Simulation summary

TiAuCu2 [P4/mmm]; PBE; net magnetization: 0.1 μB/atom
tetragonal intermetallic MnCoNi₆ [P4/mmm, tetragonal], biaxial ε∥ = -1.6%, (001) plane; AM05; net magnetization: 1.1 μB/atom
hexagonal indium manganese oxide (InMnO₃) [P6₃/mmc, hexagonal], biaxial ε∥ = -2.4%, (0001) plane; PBE+U (remark: not the ground state); net magnetization: 0.8 μB/atom
tetragonal iron molybdenum oxide (Fe₂MoO₆) [P4₂/mnm, tetragonal]; PBE+U; net magnetization: 0.0 μB/atom
Ba5Ni2CrO10 [I4/mmm]; PBE+U; net magnetization: 0.2 μB/atom
cubic SrVO₃ [Pm3̄m, cubic], P = 12 GPa; PBE (remark: doubtful); net magnetization: 0.1 μB/atom
monoclinic cesium potassium cobalt oxide (Cs₂K₂Co₂O₅) [P2₁/c, monoclinic]; r2SCAN; net magnetization: 0.0 μB/atom
cubic strontium europium titanium oxide (SrEuTi₂O₆) [Fm3̄m, cubic], P = 6 GPa; PBEsol; net magnetization: 0.7 μB/atom
hexagonal K₃NiSi₂O₇ [P6₃/mmc, hexagonal]; r2SCAN; net magnetization: 0.2 μB/atom
tetragonal strontium ruthenium niobium oxide (Sr₂RuNbO₆) [P4/mmm, tetragonal]; r2SCAN (remark: doubtful); net magnetization: 0.1 μB/atom
cubic intermetallic Ni₇Au [Fm3̄m, cubic], shear strain of +3% between the [110] and [001] directions; PBEsol; net magnetization: 0.5 μB/atom
CdI2-type FeBr₂ [P3̄m1, trigonal], uniaxial [112̄0] strain of +2%; HSE06; net magnetization: 1.3 μB/atom; vs experiment: unstrained FeBr2 (P-3m1): saturation moment per atom 1.416 μB (in a saturating field, 4.2 K, magnetization above the metamagnetic transition at 3.15 T)
MnFePtNi [Pmmm]; WC; net magnetization: 1.8 μB/atom
trigonal chromium silicide (Cr₂Si) [P3̄m1, trigonal], biaxial ε∥ = -2.4%, (112̄0) plane; r2SCAN (remark: doubtful); net magnetization: 0.7 μB/atom
orthorhombic intermetallic RuCoNi₃Al₅ [Amm2, orthorhombic]; PBE; net magnetization: 0.1 μB/atom
orthorhombic iron cobalt nickel boride (FeCoNi₂B₄) [Pmm2, orthorhombic], Pmm2-ordered, unlike-pair fraction 20%; PBE; net magnetization: 0.2 μB/atom
MnZnSe2 [P3m1], -1.6% biaxial strain in the (11-20) plane; BLYP; net magnetization: 1.2 μB/atom
Ti3MoRuCo [P4mm], +1% biaxial strain in the (001) plane; r2SCAN; net magnetization: 0.1 μB/atom
monoclinic intermetallic Co₃PtNi₈ [C2/m, monoclinic]; PBEsol; net magnetization: 0.9 μB/atom
orthorhombic intermetallic RhCo₁₁ [Pmm2, orthorhombic], P = 10 GPa; PBEsol; net magnetization: 1.5 μB/atom
orthorhombic intermetallic Gd₂Ru₂Al [Cmce, orthorhombic]; PBE+U; net magnetization: 2.8 μB/atom
trigonal silver chromium telluride (AgCrTe₂) [P3̄m1, trigonal]; PBEsol; net magnetization: 0.8 μB/atom
tetragonal intermetallic Fe₅CoPtCu [P4/mmm, tetragonal]; PBE; net magnetization: 1.9 μB/atom
trigonal lanthanum chromium tin oxide (La₃Cr₅SnO₁₄) [P321, trigonal]; r2SCAN; net magnetization: 0.7 μB/atom